formula & symmetry & system & measured & functional & remark & result \\
\hline
Al2SeS & - & sheet, two layers, parallel, Se over a hollow & - & HSEsol & doubtful & CBM depth below vacuum 4.01 eV \\
BiSbTe$_{3}$ & - & 2D slab, 2L, θ = 180°, Te atop Sb & - & PBE+D3(BJ) & - & CBM depth below vacuum 4.27 eV \\
I$_{2}$Pb & - & 2D slab, parallel-stacked bilayer, I on top of Pb & - & r²SCAN+D3(BJ) & - & calculated VBM–CBM gap 2.87 eV \\
Ru$_{2}$TaTi & P4/mmm & - & - & MACE-MPA-0 (machine-learned potential) & - & C$_{44}$ 66.96 GPa; max. Γ phonon freq. (computed cell) 269.2 1/cm \\
CoIr & R$\bar{3}$m & 1:1 superlattice & - & rSCAN & not the ground state & density of states within about 0.4 eV of the Fermi energy 1.103 states/eV per atom; spin polarization near E$_{F}$ -43.88 %; maximum site-projected spin moment 2.078 μ_B \\
SeTeZn$_{2}$ & P3m1 & - & - & rev-vdW-DF2 & - & conduction-band effective mass 0.08 m0 \\
AgBaBi & P6$_{3}$/mmc & - & Debye temperature = 173 K (single crystal, calorimetric, low-temperature Cp/T fit with T^3 and T^5 terms) & PET-MAD-S 1.6 (machine-learned potential) & - & C$_{44}$ 22.34 GPa; polycrystalline Poisson's ratio ν (Hill average) 0.229; aggregate compressional wave velocity V$_{P}$ 3.049 km s⁻¹; v$_{t}$ (polycrystal) 1.807 km s⁻¹; θ$_{D}$ from elastic constants 185.1 K \\
S$_{2}$Ta & - & 2D slab, parallel bilayer, S-on-S stacking & - & optB88-vdW & - & electron work function 6.10 eV \\
C$_{3}$N$_{3}$Nb$_{5}$Ta & P$\bar{6}$2m & 2:2 superlattice & - & GGA-PBE & - & calculated VBM–CBM gap 0.00 eV \\
S$_{2}$Se$_{2}$SnZr & P3m1 & 2:2 superlattice & - & RPBE & - & conduction-band effective mass 0.51 m0 \\
AsGa$_{6}$P$_{5}$ & Cm & - & - & MACE-MPA-0+D3(BJ) (machine-learned potential) & - & Hill-averaged shear modulus G$_{H}$ 41.29 GPa; E$_{VRH}$ 106.4 GPa; max. Γ phonon freq. (computed cell) 373.1 1/cm; polycrystalline Poisson's ratio ν (Hill average) 0.289; hardness (Vickers, empirical estimate) 6.234 GPa; aggregate compressional wave velocity V$_{P}$ 5.659 km s⁻¹ \\
ordered Hg₀.₅Zn₀.₅Se₀.₂₅S₀.₂₅Te₀.₅ & P3m1, #156 & 2/2 SL & - & GGA-PBEsol & - & formation energy from the elements -0.32 eV/atom \\
Se$_{4}$SnTa & P2/m & - & - & PBE+D3(BJ) & - & Se–neighbour distance averaged over the 3 closest atoms 2.682 Å \\
BrIK$_{2}$ & C2/m & - & - & PET-OMAD-S+D3(BJ) (machine-learned potential) & - & formation energy from the elements -1.87 eV/atom \\
In$_{2}$SeTe & - & 2D slab & - & PBE+D3(BJ) & - & unit-cell edge length a 4.157 Å; mean distance to the closest neighbouring atom 2.747 Å; separation of the outermost nuclei along the surface normal 5.485 Å \\
PtTe$_{2}$ & - & 2D slab, bilayer, 180° twist, Te on top of Te & - & DFT-LDA & - & ionisation energy 4.81 eV \\